Calculated properties

Al2InScN4 in P-4m2, No. 115 by DFT-PBEsol -> lowest optical phonon frequency at Γ (imaginary shown as negative) 117.8 cm-1, direction-averaged optical dielectric constant 5.978, mean long-wavelength refractive index 2.445, birefringence (n_e − n_o) 0.033
LiCaScF6 in P-6 by DFT-PBEsol -> mean atomic volume 10.6 Å^3/atom
In4Hg4Sr3Ba in Pm, No. 6, cell parameters taken from BaSr3Zn4In4 by DFT-r2SCAN -> lowest optical phonon frequency at Γ (imaginary shown as negative) 43.10 cm-1
Rb3KH4Po4 in Imm2, No. 44 by PET-MAD-S 1.6 (machine-learned potential) -> mean atomic volume 33.4 Å^3/atom
Al3Au5 in P4/mmm, No. 123 by PET-OMat-S (machine-learned potential) -> mean atomic volume 16.7 Å^3/atom
P2Te2S in R-3m, No. 166 by vdW-DF2 -> stiffness matrix element C33 28.44 GPa, stiffness matrix element C44 7.14 GPa, polycrystalline Poisson's ratio ν (Hill average) 0.255, polycrystalline longitudinal sound velocity 3.421 km s⁻¹, speed of sound (shear waves, polycrystal) 1.963 km s⁻¹, Θ_D (elastic) 215.5 K
In2Ga2N3Sb in R3m, at 8 GPa by DFT (LDA) -> theoretical band gap 0.00 eV
Mo5Sc in P4/mmm, No. 123 by DFT-PBEsol -> resistivity ρ at 300 K 12.5 uOhm cm
LaZnSi in P-6m2, +1% biaxial strain in the (0001) plane by r2SCAN-L -> density of states within about 0.2 eV of the Fermi energy 0.701 states/eV per atom, Fermi velocity averaged over the Fermi surface 3.222 10⁵ m/s, strain energy 2.054 meV atom⁻¹, average of the two in-plane principal stresses (tension taken as positive) 1.853 GPa
Ru2La2GeSi in P4mm, No. 99 by MS-PBEl -> mean atomic volume 21.8 Å^3/atom
Sr4LaZn in P4/mmm by DFT-HSE06 -> theoretical band gap 0.00 eV
CaMgAgAuCd in C2221, on the lattice of CaMgAgAuZn by DFT-r2SCAN (remark: without LO-TO splitting) -> highest phonon wavenumber at q = 0 (without LO–TO splitting) 266 cm-1
HfMoSe2Te2 in P-6m2 by rVV10 -> cell length a 3.596 Å, cell parameter along the c axis 13.77 Å, crystal density 7.405 g/cm3, mean nearest-neighbour distance 2.755 Å
hexagonal La2O3 in P-3m1, +1.6% biaxial strain in the (10-10) plane by PET-OMat-S (machine-learned potential) -> mean atomic volume 16.8 Å^3/atom [measured: unstrained La2O3 (Ia-3): volume = 18.62 Å³/atom (diffraction)]
RhYTe in F-43m, No. 216 by DFT (LDA) -> electron effective mass m* 0.17 m_0
LiNa7S4 in Pm, No. 6 by DFT-r2SCAN -> directionally averaged hole effective mass (harmonic mean) 0.901 m_0, highest zone-center phonon frequency of the computed cell 320.2 cm-1, ΔE_mix vs. Pnma Li2S and Pnma Na2S -1.318 meV atom⁻¹